Calculated properties

With G0W0@HSE06, we obtain for gurimite (V2Ba3O8) (at the r²SCAN equilibrium geometry) a calculated E_g (direct) of 6.43 eV. Experiment gives it a band gap of 3.8 eV (powder, diffuse reflectance).

With r2SCAN0, we obtain for BiMnO3 in C2/c a calculated E_g (direct) of 3.13 eV. Experiment gives it a band gap of 0.9 eV (monoclinic distorted perovskite, powder, soft X-ray emission and absorption).

Calculations on Mn3O4F2 in P21/c, monoclinic with HSE06 yield a calculated E_g (direct) of 1.29 eV.

Calculations on Sr4AsS2 in Cmcm, orthorhombic with HSE06 yield a calculated E_g (direct) of 0.66 eV.

Calculations on Ti2CrF9 in C2, monoclinic with GW (G0W0@r2SCAN) yield a calculated E_g (direct) of 1.69 eV, a calculated fundamental gap including spin–orbit effects of 1.65 eV, a quasiparticle weight at the valence band maximum of 0.49 and a quasiparticle renormalization factor Z at the CBM of 0.54.

With G0W0@HSE06, we obtain for OsTe2 in Pa-3 (on the HSE06 structure) a calculated E_g (direct) of 0.62 eV.

Calculations on AgCuHgSiSe4 in I-4 with GW (G0W0@HSE06) yield a calculated E_g (direct) of 1.13 eV, a calculated fundamental gap including spin–orbit effects of 1.10 eV and a calculated spin-orbit-corrected direct band-gap energy of 1.10 eV.

Calculations on B1 AgBr (at the r²SCAN equilibrium geometry) with G0W0@PBE yield a calculated E_g (direct) of 3.72 eV. Experiment gives AgBr (phase not stated) a smallest direct gap of 4.44 eV (4.2 K, exciton peak plus binding energy, optical absorption).

Calculations on ordered K0.5Na0.5O2 in P2/c, monoclinic with HSE06 yield a calculated E_g (direct) of 2.53 eV.

Calculations on CuSrAs in P63/mmc, hexagonal with GW (G0W0@HSE06) yield a calculated E_g (direct) of 1.15 eV, a calculated fundamental gap including spin–orbit effects of 0.80 eV and a calculated spin-orbit-corrected direct band-gap energy of 1.11 eV.

With GW (G0W0@r2SCAN), we obtain for ZnO in P63mc a calculated E_g (direct) of 3.04 eV, a calculated fundamental gap including spin–orbit effects of 3.02 eV and a calculated spin-orbit-corrected direct band-gap energy of 3.02 eV. In experiments on ZnO (hexagonal, P63mc), the band gap is 3.35 eV. In experiments on ZnO (wurtzite, P63mc), the band gap is 3.2 eV.

Calculations on FrCuMnF6 in P-1 with HSE06 yield a calculated E_g (direct) of 3.57 eV and a calculated fundamental gap including spin–orbit effects of 3.49 eV.

With r²SCAN, we obtain for Sr6ON2F3 in C2/m a calculated E_g (direct) of 1.05 eV.

Calculations on La2Ca2N3 in C2/m, monoclinic with HSE06 yield a calculated E_g (direct) of 0.73 eV.

Calculations on YNiSb in F-43m (on the r2SCAN structure) with G0W0@r2SCAN, plus r2SCAN's shift by spin-orbit coupling yield a calculated E_g (direct) of 1.28 eV.

Calculations on Ag4TeO5 in I4/m, tetragonal with GW (G0W0@HSE06) yield a calculated E_g (direct) of 1.48 eV, a quasiparticle weight at the valence band maximum of 0.74 and a quasiparticle renormalization factor Z at the CBM of 0.78.

With GW (G0W0@r2SCAN), we obtain for RhSbSe in P213, cubic a calculated E_g (direct) of 1.41 eV, a calculated fundamental gap including spin–orbit effects of 1.05 eV and a calculated spin-orbit-corrected direct band-gap energy of 1.39 eV.

Calculations on chalcopyrite InAgSe2 (based on the r²SCAN-rVV10 crystal structure) with G0W0@HSE06 yield a calculated E_g (direct) of 1.37 eV. Experiment gives InAgSe2 (I-42d) a band gap of 1.24 eV (chalcopyrite, direct).

With PBE0, we obtain for rhombohedral Bi2Se3 a calculated E_g (direct) of 1.85 eV. Measurements on it find a band gap of 0.27 eV (tetradymite, 298 K).

With revTPSS, we obtain for AgSbO3 in Fd-3m a calculated E_g (direct) of 0.33 eV. In experiments on it, the optical gap is 2.3 eV (at room temperature, by spectroscopic ellipsometry, on a polished pressed pellet).

Calculations on SnCdAg2Se2S2 in Fmm2, orthorhombic with GW (G0W0@r2SCAN) yield a calculated E_g (direct) of 0.97 eV, a calculated fundamental gap including spin–orbit effects of 0.96 eV and a calculated spin-orbit-corrected direct band-gap energy of 0.96 eV.

With HSE06, we obtain for NaTeF6 in P312, trigonal a calculated E_g (direct) of 1.81 eV and a calculated fundamental gap including spin–orbit effects of 1.54 eV.

Calculations on BiCa3Na2O6 in C2/m, monoclinic with r²SCAN yield a calculated E_g (direct) of 0.50 eV and a calculated fundamental gap including spin–orbit effects of 0.42 eV.

With GW (G0W0@r2SCAN), we obtain for LaCuO2 in P63/mmc a calculated E_g (direct) of 4.26 eV, a calculated fundamental gap including spin–orbit effects of 4.15 eV and a calculated spin-orbit-corrected direct band-gap energy of 4.23 eV.